With HSE, we obtain for tetragonal HfZr<sub>3</sub>Cu<sub>2</sub> (P4mm) a bulk modulus of 111 GPa.
Experimentally, NbPd3 (I4/mmm) has a volume of 14.90 Å³/atom (diffraction). With PET-OMat-S (machine-learned potential), we obtain for D022 NbPd<sub>3</sub> (I4/mmm) a volume of 15.7 Å³ per atom.
Calculations on cubic Y<sub>3</sub>InO (Pm-3m) (on the lattice of Y3AlO) with GGA-PBEsol yield an electron-phonon coupling constant λ of 0.297 and an electrons' mean free path at 300 K of 7.858 nm.
With r²SCAN+D3(BJ), we obtain for orthorhombic SiSSe (Ima2) (at 6 GPa) a calculated smallest direct gap of 2.590 eV.
With LMBJ, we obtain for MgBeZn2Se4 (R3m) a hole mass (harmonic mean over directions) of 0.549 m_e.
With r²SCAN, we obtain for tetragonal AgIn<sub>2</sub>PS<sub>2</sub> (I-4m2) (on the lattice of AgIn2AsS2) a mean distance to the nearest neighbour of 2.548 Å and a mean distance from the P site to its 4 nearest neighbours of 2.562 Å.
Calculations on trigonal In<sub>4</sub>Al<sub>2</sub>N<sub>3</sub>Sb<sub>3</sub> (P3m1) with r²SCAN+D3(BJ) yield a density of states within about 0.4 eV of the Fermi level of 0.198 states/eV per atom.
With GGA-PBEsol, we obtain for Zr2Sn (I4/mmm) a density of states within about 0.2 eV of the Fermi level of 0.816 states/eV per atom, a mean Fermi velocity of 2.807 10⁵ m/s, a shear modulus (Hill average) of 46.76 GPa, a Young's modulus (Hill average) of 123.0 GPa, an elastic constant C11 of 149.4 GPa and an elastic constant C12 of 116.9 GPa.
Calculations on orthorhombic NbWSi (Fmmm) (on the lattice of HfWSi) with r²SCAN yield a calculated band gap of 0.00 eV.
Calculations on rhombohedral InB<sub>3</sub>Sb<sub>2</sub>As<sub>2</sub> (R3m) with GGA-PBEsol yield a bulk modulus of 86 GPa.
Calculations on trigonal BaLaAu<sub>2</sub>Zn<sub>2</sub> (P-3m1) with PET-OMAD-S (machine-learned potential) yield a shear modulus (Hill average) of 15.79 GPa, a Young's modulus (Hill average) of 43.10 GPa, an elastic constant C11 of 91.32 GPa, an elastic constant C12 of 52.48 GPa, an elastic constant C13 of 36.56 GPa and an elastic constant C33 of 61.53 GPa.
With rVV10, we obtain for trigonal Mo<sub>4</sub>STe<sub>7</sub> (P3m1) (-1% uniaxial strain along [0001]) an energy relative to the unstrained cell of 0.413 meV/atom and a uniaxial stress, positive in tension of -0.532 GPa.
With HSE, we obtain for cubic AuSnSb (F-43m) (remark: doubtful) a density of states within about 0.2 eV of the Fermi level of 0.257 states/eV per atom.
With GGA-PBEsol, we obtain for Al3PAsSb (Cm) a transverse speed of sound in a polycrystal of 3.220 km/s and an elastic Debye temperature of 370.2 K.
With HSE, we obtain for Mn3Ga2Al (Cmmm) (remark: doubtful) a lowest optical phonon at the zone centre (negative if imaginary) of 121.1 cm⁻¹.
Calculations on rhombohedral Ti<sub>2</sub>GeN (R-3m) with vdW-DF3-opt2 yield a volume of 12.8 Å³ per atom.